Crystal, Space group, System, Functional, Remark, Result, experiment
monoclinic Mn₃MgSeTe₃, No. 5, -, LDA, -, net spin moment 0.00 μ_B/atom, -
monoclinic CdBa₂C₃N₆, No. 12, -, PET-OMAD-S (machine-learned potential), doubtful: the cell and its end members may not have kept one structure, "E_mix (ref. CdCN₂ and BaCN₂, both R3̄m) 17.73 meV atom⁻¹", -
triclinic ScYLa₂O₆, No. 1, -, r2SCAN, -, lowest Γ-point phonon frequency excluding acoustic modes (imaginary reported as negative) 81.28 cm-1; average high-frequency dielectric constant 4.041; direction-averaged n(0) 2.010, -
2H-SnS2, P-3m1, -, rev-vdW-DF2, without LO-TO splitting, highest-frequency Γ mode without LO–TO splitting 328 cm-1, "highest zone-centre phonon = 339 cm⁻¹ (single crystal, room-temperature far-infrared reflectivity)"
cubic CuPd₂Zn, No. 225, -1.6% biaxial strain in the (110) plane, HSE03, without LO-TO splitting, highest-frequency Γ mode without LO–TO splitting 228 cm-1, -
tetragonal MgCaBa, No. 107, +1% biaxial strain in the (110) plane, HSE06, -, lowest Γ-point phonon frequency excluding acoustic modes (imaginary reported as negative) 83.51 cm-1, -
rhombohedral BiTaNa₂O₆, No. 146, -, HSE06, -, theoretical density 7.176 g/cc; mean distance to the closest neighbouring atom 2.057 Å; cell parameter a 5.562 Å; length of lattice vector c 13.78 Å; mean Na-site bond distance (CN = 3) 2.343 Å, -
orthorhombic Na₂KSbS₂Se₂, No. 42, -, WC, doubtful, electron effective mass m* 0.86 m_e, -
Ag7Pt, Fm-3m, -, r2SCAN, -, bulk resistivity at room temperature 2.6 uOhm cm, -
trigonal Mg₄Hg₂SeTe₅, No. 156, +1.6% uniaxial strain along [11-20], r2SCAN, without LO-TO splitting, highest-frequency Γ mode without LO–TO splitting 298 cm-1, -
Hf2Co, I4/mcm, -, HSE06, without LO-TO splitting, highest-frequency Γ mode without LO–TO splitting 227 cm-1, -
tetragonal CdZnCuMgSe₄, No. 82, at 4 GPa, r2SCAN, -, cell parameter a 5.721 Å; length of lattice vector c 11.24 Å; theoretical density 5.253 g/cc; mean distance to the closest neighbouring atom 2.409 Å; shortest Se–X distance (X in the first shell) 2.353 Å; longest Se bond length in the first coordination shell 2.590 Å, -
rhombohedral Ga₄CdP₄Se, No. 160, -, r2SCAN, -, static dielectric constant 11.5, -
tetragonal Lu₂Sr₃O₅Te, No. 123, -, HSE06, -, volume 19.0 A^3/atom, -
trigonal Ga₃InTe₃S, No. 156, -, PBEsol+D3(BJ), -, harmonic mean of the directional hole effective masses 0.187 m_e, -
tetragonal Ru₅MoSi₄, No. 123, -, AM05, doubtful, DOS within ~0.2 eV of E_F 0.264 states/eV per atom, -